{"compound": "LiH2OBr", "space_group": "Cmcm", "experiment": "a = 8.062, b = 7.994, c = 7.946 Å (diffraction, on the paper's own axes); LiH2OBr (phase not stated): density = 2.51 g/cm³", "method": "DFT-PBEsol", "D_calc [g/cm³]": 2.848, "mean nearest-neighbour (NN) spacing [Å]": 1.459, "cell length a [Å]": 8.020, "length of lattice vector b [Å]": 7.841, "length of lattice vector c [Å]": 7.776, "avg. distance from Br to its 2 NNs [Å]": 2.284}
{"compound": "CuAg3I4", "space_group": "P-43m, No. 215", "method": "DFT-PBEsol", "D_calc [g/cm³]": 5.890, "mean nearest-neighbour (NN) spacing [Å]": 2.663, "cell length a [Å]": 6.318, "avg. distance from Cu to its 4 NNs [Å]": 2.586, "avg. distance from Ag to its 4 NNs [Å]": 2.789}